Calculated properties

| Compound | Space group | System | observed | Functional | Remark | Result |
|---|---|---|---|---|---|---|
| O2PbS2SrZn2 | No. 156 | - | - | r2SCAN+rVV10 | - | effective mass of electrons 0.30 mₑ |
| FeMoV2 | No. 123 | neutral C_i defect, 32-atom cell, chemical potentials of the pure elements | - | PBEsol | - | E_f -0.6 eV |
| OSn2Ti6 | No. 164 | neutral O_i defect, 27-atom simulation cell | - | HSE06 | - | N(E) within ~0.4 eV of EF 0.520 states/eV per atom |
| N2OTaY | No. 62 | - | N2OTaY (alloy, Pnma): band gap = 2.1 eV (diffuse reflectance) | HISS+SOC | - | theoretical energy gap 2.5 eV |
| AuIrLa3 | No. 63 | - | - | BEEF-vdW | - | N(E) within ~0.2 eV of EF 0.922 states/eV per atom |
| NiAgCu3 | R3m | (11-20) surface, 6.5 Å film | - | PBEsol | - | N(E) within ~0.2 eV of EF 0.571 states/eV per atom; spin polarization near the Fermi level -21.17 %; largest atomic spin magnetic moment 0.412 μ_B |
| AsBiSc2Zr2 | No. 107 | neutral V_Sc defect (9-fold site), 30-atom cell, chemical potentials of the pure elements | - | PET-MAD-S 1.6 (machine-learned potential) | - | E_f 2.0 eV |
| Ag4Au5Zn4 | No. 87 | - | - | HSE06 | - | N(E) within ~0.4 eV of EF 0.248 states/eV per atom |
| AtBr2Cl | Cmc21 | - | - | HSE06+D3(BJ) | - | incompressibility 14 GPa |
| Ga2In2STe5 | No. 8 | neutral V_Te defect (next to 2 In), 30-atom cell, chemical potentials of the pure elements | - | SG4 | doubtful: it includes the strain energy of another functional's geometry | E_f 0.8 eV |
| BiSbZr6 | No. 200 | Cd_Bi defect, 1-in-4 replacement | - | HISS | - | N(E) within ~0.4 eV of EF 0.971 states/eV per atom |
| CsRbZn2P2 | P-3m1 | (11-20) surface, 10.2 Å film | - | r2SCAN | - | ionization energy 3.4 eV |
| NiPPt5 | No. 123 | Zn_Ni defect, 1-in-4 replacement | - | PBEsol | doubtful | N(E) within ~0.4 eV of EF 0.909 states/eV per atom; spin polarization near the Fermi level -7.84 %; largest atomic spin magnetic moment 0.837 μ_B |
| Ni7Pt3 | No. 25 | - | - | EAM (force field) | without LO-TO splitting | highest optical phonon frequency at Γ 289 cm⁻¹ |
| C2UW(001) slab | No. 62 | slab thickness = 16.5 Å | - | r2SCAN | - | specific surface energy 3.2 J m-2 |
| MgLaCu2Al | I-4m2 | - | - | PET-OMat-S (machine-learned potential) | - | incompressibility 67 GPa |
| AcFBrI | - | sheet | - | SOGGA | doubtful | ionization energy 6.6 eV |
| CsBrF | I4/mmm | - | - | r2SCAN | - | incompressibility 20 GPa |
| hcp Al | No. 194 | Ge_Al defect, doped with 3.12% germanium | - | LDA | - | N(E) within ~0.4 eV of EF 0.406 states/eV per atom |
| Ba2MnSe6Ti | No. 164 | - | - | PBEsol | not the ground state | minimum optical phonon frequency ω_min at the Γ point (imaginary modes negative) -43.68 cm⁻¹ |
| Co3Ga2La | No. 191 | Zn_Ga defect, 1-in-12 replacement | - | r2SCAN | - | cell length a 8.949 Å; unit-cell parameter c 4.049 Å; average distance from the impurity site to the 6 nearest atoms 2.554 Å; change in cell volume per atom 0.354 % |
| Al6AsIn2Sb7 | No. 156 | - | - | r2SCAN | - | cell length a 4.380 Å; unit-cell parameter c 28.88 Å |
| FeCoPt | P-6m2 | - | - | PBEsol | - | aggregate compressional wave velocity VP 5.191 km s⁻¹; transverse elastic wave velocity in the polycrystal 2.747 km s⁻¹; elastic-constant Debye temperature TD 394.3 K |
| LaPdRuSi2 | No. 119 | - | - | vdW-DF2 | - | N(E) within ~0.2 eV of EF 0.573 states/eV per atom |
| MgInAl | P4/nmm | - | - | HSE06 | - | N(E) within ~0.2 eV of EF 0.448 states/eV per atom |
| BeH2O2 | No. 19 | As_O defect (site 2 of 2), 1-in-16 replacement | - | MS-B86bl | doubtful: the result may have an error that comes from the set-up or the analysis | largest atomic spin magnetic moment 0.384 μ_B |
| Al2NP | No. 26 | C_P defect, doped with 6.25% carbon | - | HSE06 | doubtful: the cell isn't fully relaxed | theoretical widest DOS gap near the Fermi level EF 1.217 eV; theoretical gap between the highest occupied and lowest unoccupied levels 0.000 eV |
| B2V3 | No. 127 | Ni_V defect (12-fold site), doped with 8.33% nickel | - | r2SCAN-L | - | N(E) within ~0.4 eV of EF 0.513 states/eV per atom |
| CaMgS2(001) slab | No. 63 | slab thickness = 8.2 Å | - | HSE06 | - | theoretical energy gap 4.1 eV |
| GaPt2SbTi2(110) slab | No. 122 | slab thickness = 6.4 Å | - | HSE12s | - | theoretical energy gap 0.0 eV |
| A15 IrNb₃ | - | Ir-site Bi, 1-in-8 replacement | - | r2SCAN+SOC | - | substitution energy 2.9 eV |
| Co4Fe4Ni5 | No. 87 | - | - | PBEsol | - | minimum optical phonon frequency ω_min at the Γ point (imaginary modes negative) 120.0 cm⁻¹ |